Computed values

Na2AgCl3 (space group Immm) | PBE0 | lowest zone-center optical phonon frequency (negative if imaginary): 58.42 cm-1
SnZrF6 (space group R-3) | PET-OMAD-S (machine-learned potential) | atomic volume: 21.2 Å^3/atom [experimental value: SnZrF6 (P2/c): volume = 13.83 Å³/atom (295 K, diffraction)]